DFT-PBEsol gives In2SbCl in Pmn21 (-1% uniaxial strain along [010]) a volume of 28.6 Å³ per atom.

rev-vdW-DF2 predicts that SnGe3SSe3 in Pm (+1.2% uniaxial strain along [010]) has a lattice constant a of 4.379 Å, a lattice constant b of 3.952 Å, a lattice constant c of 11.05 Å, a density of 5.258 g/cm³, a mean distance to the nearest neighbour of 2.565 Å and a shortest distance from Ge to its first shell of neighbours of 2.407 Å.

B3LYP predicts that Ba2ScTaO6 in Pmm2 has a theoretical band gap of 2.98 eV. Experimentally, Ba2ScTaO6 (Fm-3m) has a band gap of 4.66 eV (powder, diffuse reflectance).

DFT-PBE predicts that ordered Rb0.5Li0.5NbO3 in R3 (remark: doubtful) has a mean electron mass of 2.20 electron masses.

DFT-PBEsol gives a two-dimensional structure of zinc indate a mean distance to the nearest neighbour of 2.040 Å, a height between the outermost atoms of 7.194 Å, a lattice constant a of 3.353 Å and a mean distance from the O site to its first shell of neighbours of 2.053 Å.

PET-OMAD-S (machine-learned potential) predicts that ScBN2 in P3m1 has a volume of 10.0 Å³ per atom.

DFT-PBEsol predicts that bismuth scandium oxide in R3m has a volume of 14.2 Å³ per atom. Experimentally, BiScO3 (C2) has a volume of 13.73 Å³/atom (diffraction).

DFT-PBE gives MnFe2Pt in Pmm2 (biaxial ε∥ = +1%, (100) plane) a net moment of 2.31 μB per atom.

HSE06@PBE predicts that MgZnAl4O8 in F-43m has a theoretical smallest direct gap of 6.373 eV.

SevenNet-l3i5+D3(BJ) (machine-learned potential) predicts that strontium aluminum tantalate in P4/mmm has an energy of formation of -3.12 eV per atom.

PET-MAD-S 1.6 (machine-learned potential) predicts that ordered Ga0.75Al0.25P in P-4m2 (using the Ga3AlAs4 cell parameters) has an elastic constant C44 of 53.23 GPa, a Poisson's ratio (Hill average) of 0.156, a longitudinal speed of sound in a polycrystal of 5.733 km/s, a transverse speed of sound in a polycrystal of 3.659 km/s and an elastic Debye temperature of 421.9 K.

PET-OMat-S (machine-learned potential) gives Pd3Cu in Pmmm a volume of 14.5 Å³ per atom.